DFT results

We ran PBEsol on CoGa2 [P4/mmm] (-2% biaxial strain parallel to (110)) and found that its N(E) within ~0.2 eV of E_F is 0.531 states/eV per atom, its ⟨v_F⟩ is 5.390 10⁵ m/s, its direction-averaged Drude plasma frequency is 5.911 eV, its ρ_0λ averaged over transport directions is 9.058 10⁻¹⁶ Ω m², its energy relative to the unstrained structure is 8.799 meV per atom and its direction-averaged in-plane stress σ_ip (positive for tension) is -5.012 GPa.
We ran PET-MAD-S 1.6+D3(BJ) (machine-learned potential) on NaHgBiS4 [I-4] (remark: without LO-TO splitting) and found that its highest-frequency Γ mode without LO–TO splitting is 329 cm-1.
When Ba4SiGeS4Se4 [Pm] is calculated with PBEsol, the longitudinal sound speed in the polycrystalline material is 3.454 km s⁻¹, the S-wave velocity of the polycrystalline material is 1.927 km s⁻¹ and the elastic Debye temperature θ_D is 210.5 K.
When Ca2ScO3Cl [P4/nmm] is calculated with r²SCAN, the hole effective mass (harmonic mean over directions) is 1.572 m_0.
We ran HSE06 on Sc2Ga2AlN5 [R3m] (cell parameters taken from In2Ga2AlN5) and found that its theoretical VBM–CBM gap is 3.36 eV.
We ran vdW-DF2 on Sn5S2Se3 [I4/mmm] (remark: doubtful: the gap is so narrow that the bands may be crossed or inverted) and found that its theoretical lowest direct bandgap is 0.047 eV.
We ran r²SCAN on Al4SiGe3P4 [Cm] (-1% biaxial strain parallel to (001)) and found that its lattice constant a is 19.24 Å, its b-axis lattice constant is 3.863 Å, its cell length c is 6.787 Å, its calculated density is 3.166 g/cm3, its mean nearest-neighbour (NN) spacing is 2.361 Å and its min. Al–1NN distance is 2.350 Å.
When LaFClI [R3m] (-1.5% biaxial strain parallel to (0001)) is calculated with rVV10, the energy relative to the unstrained structure is 4.944 meV per atom and the direction-averaged in-plane stress σ_ip (positive for tension) is -1.953 GPa.
We ran HSEsol on RuAl2 [Fddd] (+1% biaxial strain in the (100) plane, other dimensions held) and found that its theoretical lowest direct bandgap is 1.726 eV, its energy relative to the unstrained structure is 3.790 meV per atom and its direction-averaged in-plane stress σ_ip (positive for tension) is 4.687 GPa.
We ran HSE06 on 211 MAX phase vanadium aluminium carbide (-0.5% biaxial strain parallel to (10-10)) and found that its N(E) within ~0.2 eV of E_F is 0.415 states/eV per atom, its energy relative to the unstrained structure is 0.808 meV per atom and its direction-averaged in-plane stress σ_ip (positive for tension) is -2.231 GPa.
When Nb3WCN2 [Imm2] is calculated with PET-MAD-S 1.6 (machine-learned potential), the bulk modulus is 270 GPa.
We ran PET-MAD-S 1.6 (machine-learned potential) on Rb2Cu2HfS4 [C222] (uniaxial ε_[001] = +3%, ε_⊥ = 0) (remark: without LO-TO splitting) and found that its highest-frequency Γ mode without LO–TO splitting is 384 cm-1.
When Ta3W6NbCo2 [Immm] is calculated with r²SCAN, the calculated density is 16.22 g/cm3, the mean nearest-neighbour (NN) spacing is 2.702 Å, the lattice constant a is 4.464 Å, the b-axis lattice constant is 8.964 Å, the cell length c is 9.500 Å and the average Co-site bond length (8 nearest neighbors) is 2.714 Å.
When Li4PbSb2 [R-3m] is calculated with LDA, the theoretical lowest direct bandgap is 1.033 eV.
Measurements on MgIn2S4 (Fd-3m) find a volume of 21.80 Å³/atom (diffraction). When MgIn2S4 [P-42m] is calculated with PBEsol, the volume per atom is 24.7 Å³ per atom.
We ran HSE06 on Cu3Au-type ZrPt3 and found that its minimum optical phonon frequency ω_min at the Γ point (imaginary modes negative) is 115.8 cm-1.